Relaxed structures from a DFT study of Ti on Mo's site in MoTe2 (P63/mmc)

They can include metastable forms and reference structures, such as a clean host or a free molecule. Learned potentials proposed many of the starting structures, and made any amorphous part.

A periodic cell (Mo37Te76Ti, charge -1, net moment 1 μB), relaxed in r2SCAN+rVV10:
114
Lattice="-12.3977 -9.2029 0 -14.1688 6.1353 0 -7.0844 0 -14.1809" pbc="T T T"
Te -10.65 -2.055 -12.458
Te -17.663 4.08 -12.46
Te -17.669 -8.183 -12.413
Te -26.541 -5.107 -12.424
Te -23.006 -5.104 -12.431
Te -19.472 -5.07 -12.446
Te -15.933 -5.105 -12.432
Te -28.303 -2.045 -12.435
Te -24.77 -2.036 -12.435
Te -21.244 -2.018 -12.434
Te -17.7 -2.024 -12.437
Te -14.167 -2.04 -12.426
Te -26.559 1.022 -12.424
Te -23.015 1.044 -12.433
Te -19.472 1.043 -12.431
Te -15.932 1.032 -12.434
Te -12.404 1.025 -12.435
Te -8.875 1.019 -12.414
Te -21.24 4.127 -12.401
Ti -19.472 -7.1 -10.633
Mo -15.875 -7.142 -10.634
Mo -28.324 -4.092 -10.634
Mo -24.772 -4.076 -10.634
Mo -14.166 -4.087 -10.635
Mo -21.265 -4.046 -10.635
Mo -17.676 -4.049 -10.636
Mo -8.932 -1.06 -10.634
Mo -26.537 -1.03 -10.634
Mo -23.012 -0.995 -10.635
Mo -19.468 -1.003 -10.636
Mo -15.937 -1.004 -10.636
Mo -12.388 -1.022 -10.635
Mo -14.166 2.043 -10.634
Mo -24.789 2.061 -10.635
Mo -21.244 2.06 -10.634
Mo -17.697 2.062 -10.635
Mo -10.668 2.059 -10.633
Mo -19.379 5.077 -10.634
Te -17.669 -8.183 -8.855
Te -8.875 1.018 -8.852
Te -21.24 4.125 -8.866
Te -23.005 -5.103 -8.838
Te -19.471 -5.068 -8.825
Te -15.933 -5.104 -8.837
Te -12.389 -5.113 -8.845
Te -10.652 -2.057 -8.811
Te -28.304 -2.044 -8.833
Te -24.768 -2.037 -8.834
Te -21.242 -2.018 -8.839
Te -17.7 -2.024 -8.835
Te -14.168 -2.039 -8.843
Te -23.016 1.043 -8.836
Te -19.472 1.041 -8.839
Te -15.933 1.03 -8.835
Te -12.404 1.023 -8.831
Te -17.663 4.079 -8.808
Te -14.144 4.095 -8.844
Te -19.481 -7.158 -5.346
Te -15.938 -7.158 -5.341
Te -12.398 -7.159 -5.337
Te -24.796 -4.09 -5.34
Te -21.255 -4.088 -5.344
Te -17.709 -4.09 -5.342
Te -14.168 -4.089 -5.34
Te -10.628 -4.092 -5.339
Te -23.026 -1.023 -5.339
Te -19.482 -1.022 -5.342
Te -15.938 -1.022 -5.341
Te -12.398 -1.024 -5.34
Te -8.856 -1.024 -5.345
Te -5.312 -1.023 -5.344
Te -21.255 2.045 -5.344
Te -17.711 2.045 -5.341
Te -14.169 2.047 -5.341
Te -10.627 2.045 -5.345
Te -15.939 5.113 -5.339
Mo -14.169 -8.181 -3.541
Mo -23.024 -5.113 -3.545
Mo -19.481 -5.112 -3.549
Mo -15.939 -5.112 -3.545
Mo -12.398 -5.113 -3.542
Mo -8.855 -5.113 -3.545
Mo -24.795 -2.046 -3.541
Mo -21.253 -2.044 -3.545
Mo -17.71 -2.044 -3.545
Mo -14.169 -2.045 -3.543
Mo -10.625 -2.045 -3.545
Mo -7.084 -2.046 -3.547
Mo -19.483 1.023 -3.546
Mo -15.939 1.024 -3.544
Mo -12.397 1.024 -3.545
Mo -8.855 1.022 -3.549
Mo -5.312 1.022 -3.548
Mo -17.711 4.09 -3.545
Mo -14.168 4.091 -3.543
Te -21.251 -4.091 -1.75
Te -17.711 -4.091 -1.75
Te -8.854 -1.022 -1.75
Te -5.315 -1.022 -1.75
Te -10.625 2.044 -1.75
Te -7.084 2.046 -1.752
Te -15.942 -7.157 -1.748
Te -12.398 -7.159 -1.744
Te -24.794 -4.092 -1.745
Te -14.169 -4.09 -1.746
Te -10.625 -4.09 -1.748
Te -7.084 -4.09 -1.748
Te -23.025 -1.023 -1.747
Te -19.481 -1.022 -1.75
Te -15.941 -1.021 -1.747
Te -12.397 -1.022 -1.747
Te -17.712 2.044 -1.749
Te -14.168 2.046 -1.746
Te -15.941 5.112 -1.745

A periodic cell (Mo17Te36Ti, charge +2), relaxed in HSE06:
54
Lattice="10.6266 0 0 5.3133 9.2029 0 0 0 14.1809" pbc="T T T"
Te 8.87 1.028 1.819
Te 1.814 0.991 1.898
Te 5.378 1.024 1.863
Te 3.513 4.084 1.911
Te 7.074 4.097 1.875
Te 10.631 4.148 1.891
Te 5.313 7.157 1.868
Te 8.865 7.157 1.891
Te 12.425 7.219 1.855
Ti 10.546 2.013 3.65
Mo 3.625 1.989 3.66
Mo 7.114 2.068 3.674
Mo 5.309 5.125 3.665
Mo 8.805 5.105 3.67
Mo 12.38 5.225 3.665
Mo 7.066 8.117 3.674
Mo 10.67 8.205 3.664
Mo 14.19 8.183 3.675
Te 1.804 0.999 5.392
Te 5.372 1.029 5.447
Te 3.521 4.083 5.387
Te 7.074 4.101 5.438
Te 10.629 4.134 5.4
Te 5.315 7.155 5.445
Te 8.87 7.16 5.413
Te 8.888 1.036 5.481
Te 12.425 7.21 5.458
Te 3.531 2.035 8.754
Te 7.077 2.037 8.758
Te 10.622 2.039 8.758
Te 5.301 5.104 8.757
Te 8.846 5.104 8.756
Te 12.386 5.104 8.756
Te 7.075 8.175 8.756
Te 10.615 8.172 8.757
Te 14.16 8.177 8.758
Mo 1.77 1.021 10.512
Mo 5.311 1.021 10.507
Mo 8.854 1.022 10.51
Mo 3.537 4.086 10.508
Mo 7.082 4.09 10.508
Mo 10.624 4.088 10.511
Mo 5.311 7.155 10.508
Mo 8.85 7.155 10.508
Mo 12.396 7.159 10.506
Te 3.539 2.038 12.291
Te 7.078 2.041 12.288
Te 10.621 2.039 12.292
Te 5.305 5.106 12.289
Te 8.848 5.107 12.29
Te 12.392 5.109 12.289
Te 7.078 8.174 12.29
Te 10.62 8.174 12.288
Te 14.164 8.175 12.289

A periodic cell (Mo17Te36Ti, charge +2, net moment 2 μB), relaxed in HSE06:
54
Lattice="10.6266 0 0 5.3133 9.2029 0 0 0 14.1809" pbc="T T T"
Te 5.325 1.008 1.811
Te 8.894 7.184 1.81
Te 12.39 7.18 1.811
Te 1.822 1 1.858
Te 8.834 1.011 1.867
Te 3.538 4.089 1.89
Te 7.105 4.096 1.879
Te 10.632 4.155 1.856
Te 5.327 7.17 1.881
Mo 3.631 2.004 3.647
Mo 7.01 2.018 3.643
Ti 10.645 2.06 3.621
Mo 5.321 5.112 3.637
Mo 8.851 5.216 3.643
Mo 12.407 5.213 3.647
Mo 7.17 8.127 3.642
Mo 14.106 8.129 3.644
Mo 10.641 8.189 3.64
Te 1.812 1.009 5.394
Te 8.851 1.022 5.383
Te 3.541 4.091 5.383
Te 7.105 4.095 5.388
Te 10.633 4.139 5.396
Te 5.327 7.172 5.386
Te 5.331 1.008 5.459
Te 8.892 7.182 5.46
Te 12.393 7.183 5.459
Te 3.529 2.037 8.775
Te 7.075 2.037 8.777
Te 10.615 2.038 8.777
Te 5.301 5.105 8.774
Te 8.847 5.105 8.777
Te 12.385 5.104 8.776
Te 7.073 8.175 8.778
Te 10.617 8.175 8.785
Te 14.159 8.176 8.777
Mo 1.766 1.02 10.536
Mo 5.308 1.024 10.533
Mo 8.852 1.02 10.536
Mo 3.537 4.087 10.531
Mo 7.079 4.087 10.531
Mo 10.622 4.088 10.535
Mo 5.308 7.155 10.532
Mo 8.849 7.154 10.533
Mo 12.396 7.153 10.533
Te 3.533 2.039 12.311
Te 7.076 2.039 12.311
Te 10.618 2.037 12.314
Te 5.304 5.104 12.309
Te 8.845 5.104 12.31
Te 12.391 5.104 12.31
Te 7.075 8.172 12.311
Te 10.619 8.173 12.307
Te 14.162 8.172 12.312

A periodic cell (Mo17Te36Ti, charge +1, net moment 3 μB), relaxed in HSE06:
54
Lattice="10.6266 0 0 5.3133 9.2029 0 0 0 14.1809" pbc="T T T"
Te 5.332 1.009 1.723
Te 8.893 7.183 1.725
Te 12.391 7.186 1.723
Te 1.819 1.002 1.783
Te 8.847 1.018 1.792
Te 3.535 4.089 1.803
Te 7.101 4.096 1.797
Te 10.632 4.152 1.78
Te 5.324 7.169 1.795
Mo 3.635 2.004 3.552
Mo 7.012 2.016 3.552
Ti 10.646 2.06 3.552
Mo 5.313 5.112 3.552
Mo 8.849 5.212 3.553
Mo 12.408 5.216 3.553
Mo 7.164 8.125 3.552
Mo 14.109 8.131 3.551
Mo 10.643 8.192 3.552
Te 1.819 1.002 5.32
Te 8.849 1.019 5.31
Te 3.536 4.088 5.303
Te 7.101 4.095 5.307
Te 10.632 4.148 5.323
Te 5.325 7.168 5.309
Te 5.333 1.007 5.38
Te 8.892 7.182 5.378
Te 12.394 7.186 5.38
Te 3.532 2.037 8.854
Te 7.076 2.037 8.855
Te 10.617 2.037 8.854
Te 5.303 5.104 8.854
Te 8.847 5.105 8.854
Te 12.388 5.104 8.854
Te 7.075 8.172 8.855
Te 10.618 8.173 8.859
Te 14.161 8.174 8.855
Mo 1.766 1.019 10.623
Mo 5.309 1.023 10.623
Mo 8.851 1.02 10.624
Mo 3.536 4.087 10.623
Mo 7.079 4.087 10.623
Mo 10.622 4.088 10.623
Mo 5.309 7.154 10.624
Mo 8.848 7.154 10.623
Mo 12.396 7.153 10.623
Te 3.531 2.039 12.392
Te 7.076 2.039 12.392
Te 10.617 2.038 12.393
Te 5.302 5.105 12.391
Te 8.845 5.106 12.392
Te 12.388 5.106 12.392
Te 7.074 8.174 12.392
Te 10.618 8.174 12.387
Te 14.159 8.173 12.392

A periodic cell (Mo17Te36Ti, net moment 2 μB), relaxed in HSE06:
54
Lattice="10.6266 0 0 5.3133 9.2029 0 0 0 14.1809" pbc="T T T"
Te 5.341 1.013 1.742
Te 8.886 7.144 1.725
Te 12.378 7.184 1.728
Te 1.807 0.998 1.792
Te 8.842 1.02 1.771
Te 3.518 4.088 1.799
Te 7.076 4.097 1.763
Te 10.621 4.138 1.765
Te 5.316 7.174 1.8
Mo 3.624 1.999 3.542
Mo 7.055 2.064 3.543
Ti 10.599 2.068 3.543
Mo 5.306 5.106 3.543
Mo 8.806 5.142 3.543
Mo 12.381 5.21 3.543
Mo 7.18 8.112 3.542
Mo 10.624 8.172 3.542
Mo 14.103 8.15 3.543
Te 1.809 0.997 5.294
Te 5.342 1.011 5.343
Te 8.843 1.018 5.314
Te 3.519 4.087 5.286
Te 7.077 4.097 5.323
Te 10.62 4.136 5.32
Te 5.317 7.173 5.286
Te 8.886 7.143 5.36
Te 12.379 7.182 5.357
Te 3.542 2.044 8.859
Te 7.085 2.046 8.861
Te 10.628 2.044 8.86
Te 5.31 5.112 8.86
Te 8.855 5.11 8.861
Te 12.397 5.112 8.86
Te 7.085 8.179 8.861
Te 10.627 8.181 8.863
Te 14.169 8.18 8.86
Mo 1.776 1.025 10.631
Mo 5.317 1.029 10.632
Mo 8.861 1.027 10.631
Mo 3.545 4.093 10.631
Mo 7.087 4.095 10.631
Mo 10.631 4.093 10.632
Mo 5.317 7.161 10.631
Mo 8.859 7.16 10.631
Mo 12.404 7.161 10.631
Te 3.541 2.044 12.403
Te 7.086 2.046 12.402
Te 10.628 2.043 12.403
Te 5.31 5.112 12.403
Te 8.855 5.11 12.401
Te 12.398 5.112 12.403
Te 7.085 8.179 12.402
Te 10.627 8.18 12.399
Te 14.169 8.18 12.402

A periodic cell (Mo17Te36Ti, charge -1, net moment 1 μB), relaxed in HSE06:
54
Lattice="10.6266 0 0 5.3133 9.2029 0 0 0 14.1809" pbc="T T T"
Te 8.898 7.154 1.728
Te 12.389 7.15 1.747
Te 1.811 1.006 1.785
Te 5.324 1.016 1.758
Te 8.845 1.012 1.789
Te 3.554 4.095 1.782
Te 7.101 4.096 1.776
Te 10.634 4.123 1.763
Te 5.332 7.181 1.802
Mo 3.597 2.045 3.544
Mo 7.047 2.046 3.544
Ti 10.643 2.076 3.544
Mo 5.329 5.116 3.544
Mo 8.834 5.168 3.543
Mo 12.423 5.151 3.543
Mo 7.193 8.119 3.543
Mo 14.107 8.139 3.544
Mo 10.629 8.164 3.543
Te 1.812 1.006 5.302
Te 5.323 1.014 5.328
Te 8.846 1.011 5.298
Te 3.554 4.096 5.305
Te 7.102 4.095 5.31
Te 10.634 4.121 5.324
Te 12.389 7.15 5.34
Te 5.332 7.181 5.285
Te 8.898 7.152 5.359
Te 3.541 2.045 8.859
Te 7.084 2.045 8.86
Te 10.626 2.045 8.858
Te 5.312 5.114 8.858
Te 8.855 5.111 8.86
Te 12.397 5.111 8.859
Te 7.083 8.18 8.859
Te 10.627 8.182 8.861
Te 14.168 8.181 8.858
Mo 1.775 1.026 10.631
Mo 5.316 1.028 10.633
Mo 8.859 1.026 10.632
Mo 3.546 4.094 10.632
Mo 7.087 4.095 10.632
Mo 10.63 4.093 10.633
Mo 5.316 7.161 10.632
Mo 8.858 7.161 10.632
Mo 12.403 7.16 10.631
Te 3.54 2.045 12.405
Te 7.085 2.045 12.405
Te 10.626 2.044 12.406
Te 5.313 5.113 12.406
Te 8.854 5.111 12.404
Te 12.398 5.111 12.405
Te 7.084 8.18 12.404
Te 10.627 8.18 12.402
Te 14.168 8.18 12.405

A periodic cell (Mo17Te36Ti, charge +2, net moment 2 μB), relaxed in HSE06:
54
Lattice="10.6266 0 0 5.3133 9.2029 0 0 0 14.1809" pbc="T T T"
Te 1.812 0.995 1.808
Te 5.322 1.001 1.752
Te 8.832 1.009 1.818
Te 3.526 4.082 1.833
Te 7.09 4.089 1.825
Te 10.624 4.149 1.805
Te 5.313 7.161 1.825
Te 8.885 7.178 1.76
Te 12.384 7.18 1.752
Mo 3.626 1.992 3.585
Mo 6.999 2.006 3.583
Ti 10.635 2.054 3.573
Mo 5.305 5.107 3.581
Mo 8.845 5.207 3.584
Mo 12.395 5.214 3.586
Mo 7.158 8.123 3.584
Mo 14.093 8.124 3.586
Mo 10.638 8.188 3.583
Te 1.808 1 5.345
Te 8.839 1.014 5.334
Te 3.527 4.083 5.328
Te 7.09 4.09 5.334
Te 10.624 4.141 5.347
Te 5.315 7.165 5.336
Te 5.324 1.003 5.409
Te 8.884 7.178 5.401
Te 12.383 7.181 5.41
Te 3.539 2.045 8.827
Te 7.084 2.045 8.828
Te 10.625 2.046 8.827
Te 5.31 5.112 8.827
Te 8.854 5.112 8.828
Te 12.395 5.112 8.828
Te 7.082 8.181 8.829
Te 10.625 8.181 8.834
Te 14.168 8.182 8.828
Mo 1.775 1.027 10.591
Mo 5.317 1.03 10.59
Mo 8.861 1.026 10.591
Mo 3.546 4.093 10.589
Mo 7.088 4.095 10.588
Mo 10.631 4.095 10.591
Mo 5.317 7.161 10.589
Mo 8.857 7.16 10.59
Mo 12.405 7.16 10.589
Te 3.542 2.045 12.364
Te 7.086 2.045 12.363
Te 10.627 2.044 12.365
Te 5.313 5.11 12.363
Te 8.854 5.111 12.363
Te 12.399 5.11 12.363
Te 7.084 8.178 12.363
Te 10.627 8.179 12.358
Te 14.17 8.179 12.363

A periodic cell (Mo17Te36Ti, charge +1, net moment 1 μB), relaxed in HSE06 with forces of up to 0.14 eV/Å left:
54
Lattice="10.6266 0 0 5.3133 9.2029 0 0 0 14.1809" pbc="T T T"
Te 5.326 1.01 1.737
Te 8.886 7.17 1.709
Te 12.379 7.178 1.731
Te 1.815 0.988 1.78
Te 8.844 1.015 1.778
Te 3.522 4.086 1.789
Te 7.086 4.101 1.777
Te 10.613 4.14 1.78
Te 5.319 7.168 1.788
Mo 3.616 2.013 3.545
Mo 7.03 2.04 3.546
Ti 10.632 2.038 3.546
Mo 5.301 5.106 3.545
Mo 8.824 5.199 3.546
Mo 12.39 5.193 3.546
Mo 7.165 8.104 3.545
Mo 14.11 8.138 3.546
Mo 10.62 8.175 3.545
Te 1.816 0.987 5.31
Te 8.845 1.014 5.313
Te 3.523 4.085 5.302
Te 7.086 4.1 5.314
Te 10.613 4.137 5.311
Te 5.32 7.167 5.303
Te 5.327 1.008 5.354
Te 8.886 7.168 5.381
Te 12.38 7.176 5.359
Te 3.541 2.044 8.858
Te 7.084 2.045 8.859
Te 10.626 2.043 8.858
Te 5.311 5.111 8.859
Te 8.856 5.111 8.86
Te 12.396 5.111 8.859
Te 7.084 8.18 8.861
Te 10.627 8.181 8.862
Te 14.169 8.18 8.86
Mo 1.775 1.027 10.629
Mo 5.317 1.029 10.628
Mo 8.86 1.028 10.629
Mo 3.545 4.094 10.629
Mo 7.087 4.095 10.628
Mo 10.63 4.093 10.629
Mo 5.317 7.161 10.629
Mo 8.859 7.161 10.629
Mo 12.403 7.161 10.628
Te 3.54 2.046 12.399
Te 7.084 2.046 12.398
Te 10.626 2.045 12.4
Te 5.311 5.113 12.398
Te 8.855 5.112 12.397
Te 12.395 5.112 12.398
Te 7.083 8.181 12.398
Te 10.627 8.182 12.395
Te 14.168 8.181 12.398

A periodic cell (Mo17Te36Ti, charge +1, net moment 3 μB), relaxed in DD-RSH-CAM:
54
Lattice="10.6266 0 0 5.3133 9.2029 0 0 0 14.1809" pbc="T T T"
Te 5.332 1.01 1.719
Te 8.893 7.184 1.721
Te 12.392 7.186 1.718
Te 1.819 1.002 1.777
Te 8.848 1.019 1.787
Te 3.535 4.088 1.799
Te 7.1 4.096 1.792
Te 10.632 4.152 1.774
Te 5.324 7.169 1.791
Mo 3.634 2.004 3.553
Mo 7.013 2.017 3.552
Ti 10.646 2.06 3.552
Mo 5.313 5.111 3.552
Mo 8.848 5.211 3.553
Mo 12.408 5.215 3.554
Mo 7.162 8.124 3.552
Mo 14.111 8.131 3.551
Mo 10.643 8.192 3.552
Te 1.819 1.002 5.326
Te 8.85 1.019 5.315
Te 3.536 4.088 5.307
Te 7.101 4.095 5.311
Te 10.632 4.148 5.329
Te 5.325 7.168 5.313
Te 5.334 1.008 5.385
Te 8.892 7.182 5.382
Te 12.395 7.187 5.385
Te 3.532 2.037 8.85
Te 10.617 2.037 8.85
Te 5.303 5.104 8.85
Te 8.847 5.104 8.85
Te 12.388 5.103 8.849
Te 7.076 2.037 8.85
Te 7.074 8.172 8.851
Te 10.618 8.173 8.856
Te 14.161 8.174 8.851
Mo 1.766 1.02 10.623
Mo 5.308 1.024 10.623
Mo 8.851 1.02 10.623
Mo 3.536 4.087 10.622
Mo 7.079 4.088 10.622
Mo 10.622 4.088 10.623
Mo 5.309 7.154 10.623
Mo 8.848 7.154 10.623
Mo 12.396 7.153 10.623
Te 3.531 2.039 12.396
Te 7.076 2.039 12.396
Te 10.617 2.038 12.397
Te 5.302 5.105 12.396
Te 8.844 5.106 12.396
Te 12.388 5.105 12.396
Te 7.074 8.174 12.396
Te 10.617 8.174 12.391
Te 14.159 8.173 12.396

A periodic cell (Mo17Te36Ti), relaxed in DD-RSH-CAM:
54
Lattice="10.6266 0 0 5.3133 9.2029 0 0 0 14.1809" pbc="T T T"
Te 5.341 1.014 1.737
Te 8.886 7.144 1.718
Te 12.379 7.185 1.724
Te 1.807 0.997 1.786
Te 8.844 1.021 1.766
Te 3.518 4.088 1.795
Te 7.076 4.097 1.759
Te 10.62 4.139 1.759
Te 5.317 7.174 1.795
Mo 3.623 1.997 3.542
Mo 7.056 2.063 3.543
Ti 10.601 2.069 3.543
Mo 5.305 5.107 3.543
Mo 8.806 5.144 3.542
Mo 12.381 5.209 3.543
Mo 7.18 8.11 3.542
Mo 10.623 8.172 3.542
Mo 14.105 8.151 3.543
Te 1.809 0.996 5.3
Te 5.341 1.012 5.348
Te 8.844 1.019 5.32
Te 3.518 4.087 5.29
Te 7.077 4.097 5.326
Te 10.62 4.136 5.326
Te 5.318 7.173 5.291
Te 8.886 7.143 5.367
Te 12.38 7.183 5.361
Te 3.542 2.043 8.855
Te 7.085 2.045 8.857
Te 10.627 2.043 8.855
Te 5.309 5.112 8.856
Te 8.855 5.109 8.857
Te 12.397 5.111 8.856
Te 7.084 8.179 8.856
Te 10.627 8.181 8.859
Te 14.169 8.18 8.856
Mo 1.776 1.025 10.631
Mo 5.317 1.029 10.632
Mo 8.861 1.027 10.631
Mo 3.545 4.093 10.631
Mo 7.086 4.095 10.631
Mo 10.631 4.092 10.632
Mo 5.317 7.161 10.631
Mo 8.859 7.16 10.631
Mo 12.404 7.16 10.631
Te 3.541 2.044 12.408
Te 7.085 2.046 12.406
Te 10.628 2.043 12.408
Te 5.309 5.112 12.407
Te 8.855 5.11 12.405
Te 12.397 5.112 12.407
Te 7.084 8.179 12.407
Te 10.627 8.18 12.403
Te 14.169 8.18 12.406

A periodic cell (Mo17Te36Ti, charge -1, net moment 1 μB), relaxed in DD-RSH-CAM:
54
Lattice="10.6266 0 0 5.3133 9.2029 0 0 0 14.1809" pbc="T T T"
Te 8.897 7.156 1.72
Te 12.389 7.154 1.74
Te 1.812 1.005 1.779
Te 5.325 1.015 1.751
Te 8.847 1.013 1.782
Te 3.553 4.094 1.78
Te 7.102 4.095 1.774
Te 10.635 4.123 1.758
Te 5.331 7.181 1.798
Mo 3.602 2.038 3.544
Mo 7.046 2.042 3.544
Ti 10.643 2.073 3.544
Mo 5.328 5.117 3.544
Mo 8.835 5.173 3.543
Mo 12.419 5.158 3.543
Mo 7.192 8.117 3.543
Mo 14.106 8.142 3.544
Mo 10.629 8.164 3.543
Te 1.813 1.005 5.308
Te 5.324 1.013 5.336
Te 8.848 1.012 5.305
Te 3.552 4.095 5.307
Te 7.102 4.094 5.313
Te 10.635 4.121 5.329
Te 5.332 7.18 5.289
Te 12.39 7.153 5.347
Te 8.898 7.154 5.367
Te 3.541 2.045 8.855
Te 7.083 2.045 8.856
Te 10.625 2.045 8.854
Te 5.312 5.114 8.854
Te 8.854 5.111 8.856
Te 12.397 5.11 8.855
Te 7.083 8.18 8.855
Te 10.626 8.182 8.857
Te 14.167 8.181 8.854
Mo 1.775 1.027 10.631
Mo 5.316 1.029 10.633
Mo 8.86 1.026 10.632
Mo 3.546 4.094 10.632
Mo 7.087 4.095 10.632
Mo 10.63 4.093 10.633
Mo 5.316 7.161 10.632
Mo 8.858 7.161 10.632
Mo 12.403 7.16 10.631
Te 3.539 2.045 12.409
Te 7.085 2.045 12.409
Te 10.626 2.043 12.41
Te 5.312 5.113 12.41
Te 8.854 5.111 12.408
Te 12.398 5.111 12.409
Te 7.083 8.18 12.408
Te 10.627 8.179 12.406
Te 14.168 8.18 12.409

A periodic cell (Mo17Te36Ti, charge +2, net moment 2 μB), relaxed in DD-RSH-CAM with forces of up to 0.10 eV/Å left:
54
Lattice="10.6266 0 0 5.3133 9.2029 0 0 0 14.1809" pbc="T T T"
Te 5.318 1.001 1.807
Te 8.887 7.18 1.813
Te 12.38 7.178 1.808
Te 1.818 0.992 1.859
Te 8.823 1.004 1.87
Te 3.524 4.082 1.896
Te 7.093 4.089 1.887
Te 10.623 4.156 1.855
Te 5.314 7.164 1.886
Ti 10.636 2.056 3.622
Mo 5.306 5.108 3.643
Mo 7.165 8.117 3.65
Mo 10.633 8.186 3.648
Mo 3.631 1.992 3.655
Mo 6.995 2.003 3.65
Mo 8.842 5.217 3.65
Mo 12.397 5.218 3.656
Mo 14.09 8.121 3.652
Te 1.805 1.002 5.402
Te 8.845 1.017 5.388
Te 3.529 4.083 5.39
Te 7.094 4.088 5.392
Te 10.624 4.137 5.406
Te 5.316 7.168 5.394
Te 5.325 1.001 5.476
Te 8.884 7.178 5.471
Te 12.384 7.182 5.476
Te 3.537 2.043 8.764
Te 7.083 2.044 8.766
Te 10.624 2.044 8.767
Te 5.309 5.112 8.762
Te 8.855 5.111 8.766
Te 12.393 5.11 8.765
Te 7.081 8.182 8.767
Te 10.625 8.18 8.777
Te 14.167 8.182 8.766
Mo 1.775 1.027 10.527
Mo 5.317 1.031 10.525
Mo 8.861 1.026 10.527
Mo 3.546 4.093 10.523
Mo 7.088 4.094 10.522
Mo 10.631 4.095 10.527
Mo 5.317 7.162 10.524
Mo 8.856 7.16 10.525
Mo 12.405 7.159 10.525
Te 3.542 2.046 12.308
Te 7.085 2.046 12.308
Te 10.627 2.043 12.311
Te 5.313 5.111 12.306
Te 8.853 5.111 12.308
Te 12.4 5.11 12.308
Te 7.083 8.178 12.308
Te 10.627 8.18 12.303
Te 14.17 8.178 12.308

A periodic cell (Mo17Te36Ti, charge +1, net moment 1 μB), relaxed in DD-RSH-CAM with forces of up to 0.14 eV/Å left:
54
Lattice="10.6266 0 0 5.3133 9.2029 0 0 0 14.1809" pbc="T T T"
Te 5.327 1.011 1.735
Te 8.886 7.169 1.706
Te 12.38 7.177 1.728
Te 1.815 0.989 1.775
Te 8.845 1.017 1.771
Te 3.522 4.087 1.785
Te 7.084 4.103 1.772
Te 10.613 4.139 1.773
Te 5.32 7.169 1.784
Mo 3.614 2.014 3.546
Mo 7.032 2.044 3.546
Ti 10.632 2.038 3.546
Mo 5.299 5.107 3.545
Mo 8.823 5.194 3.546
Mo 12.389 5.189 3.546
Mo 7.166 8.106 3.545
Mo 14.111 8.138 3.546
Mo 10.621 8.175 3.545
Te 1.816 0.987 5.315
Te 8.846 1.015 5.319
Te 3.523 4.086 5.307
Te 7.085 4.102 5.319
Te 10.613 4.136 5.318
Te 5.322 7.168 5.307
Te 5.328 1.009 5.356
Te 8.887 7.167 5.384
Te 12.381 7.176 5.363
Te 3.541 2.043 8.854
Te 7.084 2.044 8.855
Te 10.626 2.043 8.853
Te 5.311 5.111 8.855
Te 8.856 5.11 8.856
Te 12.396 5.11 8.854
Te 7.084 8.179 8.857
Te 10.627 8.181 8.858
Te 14.169 8.18 8.855
Mo 1.775 1.028 10.628
Mo 5.317 1.03 10.628
Mo 8.861 1.028 10.629
Mo 3.545 4.094 10.628
Mo 7.087 4.095 10.628
Mo 10.631 4.092 10.629
Mo 5.317 7.161 10.628
Mo 8.859 7.161 10.628
Mo 12.403 7.161 10.628
Te 3.54 2.046 12.403
Te 7.083 2.046 12.402
Te 10.625 2.045 12.404
Te 5.31 5.113 12.402
Te 8.854 5.112 12.401
Te 12.394 5.112 12.403
Te 7.083 8.181 12.402
Te 10.627 8.182 12.399
Te 14.167 8.182 12.402

A periodic cell (Mo17Te36Ti, charge +2), relaxed in HSE06:
54
Lattice="10.6266 0 0 5.3133 9.2029 0 0 0 14.1809" pbc="T T T"
Te 1.813 0.991 1.847
Te 5.377 1.026 1.816
Te 8.873 1.031 1.768
Te 7.075 4.096 1.817
Te 10.629 4.144 1.84
Te 5.314 7.154 1.812
Te 8.86 7.155 1.837
Te 12.429 7.215 1.808
Te 3.519 4.084 1.856
Mo 3.62 1.994 3.604
Ti 10.552 2.013 3.597
Mo 7.119 2.073 3.618
Mo 5.311 5.121 3.608
Mo 8.796 5.104 3.612
Mo 12.385 5.215 3.607
Mo 7.058 8.117 3.618
Mo 10.665 8.203 3.606
Mo 14.199 8.19 3.618
Te 1.802 1.001 5.336
Te 3.523 4.085 5.334
Te 10.627 4.135 5.342
Te 5.37 1.03 5.385
Te 8.889 1.038 5.428
Te 7.076 4.103 5.389
Te 5.315 7.154 5.393
Te 8.865 7.162 5.355
Te 12.427 7.208 5.392
Te 3.529 2.033 8.81
Te 7.079 2.037 8.815
Te 10.622 2.038 8.816
Te 5.301 5.104 8.814
Te 8.847 5.103 8.812
Te 12.385 5.104 8.813
Te 7.075 8.174 8.815
Te 10.616 8.172 8.814
Te 14.161 8.175 8.814
Mo 1.77 1.022 10.569
Mo 5.31 1.022 10.563
Mo 8.855 1.021 10.567
Mo 3.535 4.084 10.564
Mo 7.082 4.091 10.564
Mo 10.624 4.089 10.567
Mo 5.311 7.154 10.565
Mo 8.851 7.154 10.564
Mo 12.396 7.159 10.563
Te 3.539 2.04 12.344
Te 7.077 2.042 12.339
Te 10.621 2.041 12.345
Te 5.302 5.105 12.339
Te 8.848 5.108 12.343
Te 12.391 5.11 12.341
Te 7.078 8.174 12.342
Te 10.619 8.176 12.338
Te 14.164 8.175 12.341
